Cd6S5Se in P3m1, #156 by GGA-PBEsol → calculated maximum gap around the Fermi energy 0.729 eV, calculated electronic gap between occupied and empty levels 0.729 eV
Ga5AlP4As2 in P3m1, Pb substituting for Ga (site 3 of 5), 1 in 15 by PBEsol+D3(BJ) → calculated maximum gap around the Fermi energy 0.342 eV, calculated electronic gap between occupied and empty levels 0.000 eV
AlGaO3 in Cm, #8, neutral Vac_Ga center (6-fold site), 30-site supercell by LDA → calculated maximum gap around the Fermi energy 3.275 eV, calculated electronic gap between occupied and empty levels 0.000 eV [lab value: AlGaO3 (alloy, R-3c): band gap = 6.45 eV (film, XPS energy-loss onset)]
O4PbSr2 in Pbam, #55 by r2SCAN0 → calculated maximum gap around the Fermi energy 3.595 eV, calculated electronic gap between occupied and empty levels 3.595 eV [lab value: band gap = 1.75 eV (orthorhombic Pbam, powder, 300 K, UV-Vis diffuse reflectance)]